Simulation summary

According to HSE06, Mg1 Rb1 Sb1 (P4/nmm, tetragonal) has a theoretical smallest valence-to-conduction band gap at the same k-point of 1.713 eV.
At the rSCAN level, CdSnAsSb (R3m) (+3% uniaxial strain along [0001]) shows an atomic volume of 32.4 Å^3/atom.
According to QSGW, Al3 P2 Sb1 (I-4m2, tetragonal) has a theoretical smallest valence-to-conduction band gap at the same k-point of 2.233 eV.
At the r2SCAN+D3(BJ) level, Ca1 Mg1 O8 S2 (R-3, rhombohedral) (remark: doubtful) shows a directionally averaged hole effective mass (harmonic mean) of 3.337 m_e.
According to r²SCAN, Al3 Co1 Ni1 Ru1 (P4mm, tetragonal) has a formation energy per atom of -0.66 eV/atom.
At the GGA-PBEsol level, ZrTiMo2Si4 (Pm) (remark: without LO-TO splitting) shows a maximum zone-center phonon frequency (no LO-TO splitting) of 454 cm-1.
At the r²SCAN level, B4 magnesium monosulfide shows an atomic volume of 22.6 Å^3/atom. Experiment gives MgS (Fm-3m) a volume of 17.61 Å³/atom (diffraction).
At the WC level, Na1 Se2 Tl1 (P-6m2, hexagonal) shows a G_VRH of 11.44 GPa, a Young's modulus (Voigt–Reuss–Hill average) of 30.49 GPa, a single-crystal elastic constant C11 of 35.61 GPa, a single-crystal elastic constant C12 of 20.58 GPa, a single-crystal elastic constant C13 of 27.17 GPa and a single-crystal elastic constant C33 of 71.41 GPa.
According to r²SCAN, Hg1 Na2 Se2 (I4/mmm, tetragonal) (biaxially strained by +1.6% in the (001) plane) has an average ε∞ of 4.069 and a n∞ (orientational average) of 2.017.
According to GGA-PBEsol, Ge1 Ni2 Sc2 (Immm, orthorhombic) has an atomic volume of 15.3 Å^3/atom.
According to r2SCAN+rVV10, Al4 Sc3 Si4 Y1 (Cm, monoclinic) (remark: doubtful: it includes the strain energy of another functional's geometry) has a formation energy per atom of -0.64 eV/atom.
At the HSE06 level, Ag2 Co1 S4 Sn1 (I-42m, tetragonal) (+1.6% (100) biaxial strain, out-of-plane dimension fixed) shows a highest zone-center phonon frequency of the computed cell of 350.0 cm-1, a maximum site-projected spin moment of 2.614 μ_B, a total energy per atom referenced to zero strain of 4.373 meV per atom and a ⟨σ∥⟩ (tension positive) of 1.835 GPa.
At the PET-OMAD-S+D3(BJ) (machine-learned potential) level, ordered WS0.75Se1.25 (P3m1, trigonal) (biaxially strained by +2.4% in the (0001) plane) shows an atomic volume of 18.6 Å^3/atom.
At the GGA-PBEsol level, Al2 Pt1 Ru1 (P4/mmm, tetragonal) shows an isotropic aggregate VS of 3.240 km s⁻¹ and a θD from elastic constants of 451.0 K.
At the HSE06 level, In2Ga2S5Se (C2) shows a shortest In nearest-neighbour distance of 2.516 Å and a longest In bond length in the first coordination shell of 2.759 Å.
At the optB88-vdW level, ordered Mg1.5Cd0.5InBi (Fmmm, orthorhombic) shows a density of states N(E) averaged over approximately EF ± 0.4 eV of 0.389 states/eV per atom.